Calculated properties

According to r²SCAN+rVV10, Ti2Cl3Br3 [R3] has a largest local spin magnetic moment μ_spin of 0.884 μ_B.

At the PBEsol+U level, double perovskite Ba2NiMoO6 shows a largest local spin magnetic moment μ_spin of 1.764 μ_B. Experimentally, it has an ordered moment of 2.04 μB (for Ni, neutron powder diffraction).

According to DFT-r2SCAN, a sheet of CrPS4 [C2/m] (2 layers) has a largest local spin magnetic moment μ_spin of 2.972 μ_B.

At the DFT-r2SCAN level, Pb substituting for Ga in a sheet of GaS (1 in 18) shows a largest local spin magnetic moment μ_spin of 0.126 μ_B.

According to DFT-PBEsol, a (0001)-oriented gadolinium sesquioxide surface [R-3c] (5.0 Å thin film) has a largest local spin magnetic moment μ_spin of 6.772 μ_B.

At the DFT (LDA) level, a 2D slab of chromium silicon tritelluride [R-3] (2 layers thick) shows a largest local spin magnetic moment μ_spin of 2.850 μ_B.

At the DFT-PBE level, a neutral Nb vacancy in NbPO5 [P4/nmm] (28-atom cell) shows a largest local spin magnetic moment μ_spin of 1.558 μ_B.

At the DFT-PBEsol level, O-site N (N_O) (next to 2 Ti) in Ti3SiO8 [P-4m2] (substituted fraction x = 1/16) (remark: doubtful) shows a largest local spin magnetic moment μ_spin of 0.511 μ_B.